First-principles data

crystal & symmetry & system & experiment & theory & volume [Å³ per atom] \\
\hline
hexagonal Nb₃Mg₂Y₂B₁₂ & #187 & - & - & r²SCAN & 10.7 \\
orthorhombic PaSiTe & #51 & - & - & r²SCAN & 25.0 \\
cubic Ru₃BaC & #221 & - & - & r²SCAN & 15.5 \\
trigonal V₂MgBaNa₂O₈ & #164 & - & - & PBE0 & 13.5 \\
cubic AgPt₂ & #227 & - & - & PBE & 17.5 \\
monoclinic In₂Ca₃O₆ & #5 & - & - & r²SCAN & 14.0 \\
monoclinic Cr₂La₃N₆ & #12 & - & - & r²SCAN & 13.6 \\
triclinic Co₈La₂B₈H & #2 & spin polarization neglected & - & r²SCAN & 10.1 \\
orthorhombic KNO₂ (potassium nitrite) & #44 & - & KNO2 (Cm): volume 18.41 Å³/atom (diffraction) & r2SCAN+rVV10 & 17.8 \\
tetragonal NiV & #123 & - & - & PBE & 11.9 \\
tetragonal Pt₅SbP & #123 & - & - & r²SCAN & 16.2 \\
monoclinic PdLi₂Cl₆ & #5 & - & - & r2SCAN+rVV10 & 21.1 \\
BaZn2F6 & C2/m & - & - & r²SCAN & 15.9 \\
θ-tantalum(III) nitride & #187 & - & volume 10.78 Å³/atom (diffraction) & r²SCAN & 10.8 \\
inverse perovskite PbBa₃O & - & - & volume 32.54 Å³/atom (diffraction) & PBE & 33.6 \\
tetragonal Ga₄Zn₃Tl₂S₁₂ & #82 & - & - & r2SCAN+rVV10 & 21.8 \\
Mg3AlP3 & P21/c & - & - & r²SCAN & 21.6 \\
GdFeO3-type PaNaO₃ & - & - & - & r2SCAN+rVV10 & 14.3 \\
tetragonal Cu₂IBr & #129 & - & - & HSE06+D3 & 22.8 \\
Lu2CdS4 & Pnma & no spin & Lu2CdS4 (Fd-3m): volume 23.41 Å³/atom (diffraction) & r2SCAN+rVV10 & 23.5 \\
monoclinic Co₄W₂K₃As₆ & #12 & - & - & r²SCAN & 20.6 \\
rhombohedral La₄Na₃K₃O₉ & #160 & - & - & r²SCAN & 17.5 \\
monoclinic HgY₂Se₄ & #13 & - & - & r2SCAN+rVV10 & 29.4 \\
LiBe4AlN4 & P2/m & - & - & r²SCAN & 7.0 \\